[HSE06+D3(BJ)] Ga2TeSH2 in No. 1: cell volume per atom = 20.3 Å3/atom
[DFT-PBEsol] SrSbO3 in R-3 (remark: doubtful: the cell is unstable against strain in DFT): single-crystal elastic constant C11 = 216.8 GPa, single-crystal elastic constant C12 = 120.8 GPa, single-crystal elastic constant C13 = 83.37 GPa, single-crystal elastic constant C33 = 181.4 GPa, single-crystal elastic constant C44 = -1.36 GPa
[TM] VCu3 in Pm-3m: DOS within ~0.2 eV of E_F = 0.655 states/eV per atom, mean Fermi speed = 3.447 10⁵ m/s, spin polarisation of the electronic states near the Fermi level = -12.49 %, maximum site-projected spin moment = 2.106 Bohr magnetons
[DFT-HSE06] Na3Hg2In3Te8 in P-4, at 1.5 GPa: calculated energy gap = 1.36 eV
[HSE03] Ag5In in R32: cell volume per atom = 18.3 Å3/atom
[TM] AuPbAs in No. 156, keeping the AuSnAs lattice: calculated energy gap = 0.00 eV
[DFT-r2SCAN] KNa2P in No. 71: unit cell dimension a = 5.073 Å, unit cell dimension b = 5.074 Å, cell length c = 7.175 Å, D_calc = 2.087 g/cm³, average nearest-neighbour interatomic distance = 3.107 Å, mean nearest-neighbour (NN) distance of phosphorus for a coordination number of 8 = 3.107 Å
[evGW0@r2SCAN] In2GaAlTe4 in C2: calculated smallest valence-to-conduction band gap at the same k-point = 1.547 eV
[DFT-PBEsol] LiRbTe in No. 216: lowest optical phonon frequency at Γ (imaginary shown as negative) = 106.0 cm-1, direction-averaged optical dielectric constant = 4.193, zero-frequency electronic refractive index (directional average) = 2.048, birefringence (n_e − n_o) = 0.000
[EAM (force field)] ZrNiCuAl in No. 186: modulus of rigidity (Hill average) = 24.79 GPa, E_VRH = 69.00 GPa, single-crystal elastic constant C11 = 136.4 GPa, single-crystal elastic constant C12 = 106.7 GPa, single-crystal elastic constant C13 = 74.66 GPa, single-crystal elastic constant C33 = 170.8 GPa
[DFT-PBEsol] Cs6H4IBr in C2/m: low-frequency dielectric constant = 8.4
[DFT-r2SCAN] Ti4CO in No. 10 (remark: without LO-TO splitting): highest-frequency Γ mode without LO–TO splitting = 645 cm-1
[PET-OMat-S (machine-learned potential)] ordered Zn0.75Hg0.25S in No. 65: heat of formation = -0.33 eV per atom
[r2SCAN-L] AlB2-type ScZn2: DOS within ~0.2 eV of E_F = 0.680 states/eV per atom, mean Fermi speed = 4.789 10⁵ m/s
[DFT-r2SCAN] Ag2ZnGa2 in No. 164: D_calc = 7.797 g/cm³, average nearest-neighbour interatomic distance = 2.591 Å, unit cell dimension a = 4.444 Å, cell length c = 5.238 Å, average Ag-site bond length (11 nearest neighbors) = 2.784 Å
[DFT-r2SCAN] ordered Sc0.5Al0.5N in No. 123, under biaxial strain of -0.8% in the (001) plane: out-of-plane strain normal to (001) = 0.556 %
[DFT-HSE06] monostrontium ruthenate in No. 140, under biaxial strain of +0.5% in the (110) plane: calculated energy gap = 0.00 eV [observed: unstrained SrRuO3 (Pnma): band gap 0 eV (a metal, no gap)]
[DFT-r2SCAN] TaNbCo4Al6 in No. 139, under biaxial strain of -1% in the (100) plane: lowest optical phonon frequency at Γ (imaginary shown as negative) = 125.0 cm-1
[DFT-HSE06] Au3SnBiSb in No. 63: heat of formation = 0.01 eV per atom
[PET-MAD-S 1.6 (machine-learned potential)] In3AlPSb3 in No. 156: single-crystal elastic constant C44 = 19.51 GPa, VRH Poisson's ratio = 0.303, H_V (empirical estimate) = 3.380 GPa, speed of sound (longitudinal, polycrystalline) = 3.926 km/s, transverse acoustic velocity v_T in polycrystalline form = 2.089 km/s, elastic Debye temperature θ_D = 221.1 K
[DFT-HSE06] Sc2NiBi in Amm2: DOS within ~0.2 eV of E_F = 0.367 states/eV per atom, mean Fermi speed = 4.038 10⁵ m/s, modulus of rigidity (Hill average) = 47.52 GPa, E_VRH = 120.3 GPa, VRH Poisson's ratio = 0.266, speed of sound (longitudinal, polycrystalline) = 4.594 km/s
[AM05] TaWCo4 in No. 65: DOS within ~0.2 eV of E_F = 1.609 states/eV per atom, spin polarisation of the electronic states near the Fermi level = -60.82 %, maximum site-projected spin moment = 0.640 Bohr magnetons
[DFT-PBEsol] tetragonal scheelite BiVO4 in I41/a: lowest optical phonon frequency at Γ (imaginary shown as negative) = 69.81 cm-1
[DFT-r2SCAN] GaAl5As5Sb in P3m1: cell volume per atom = 23.9 Å3/atom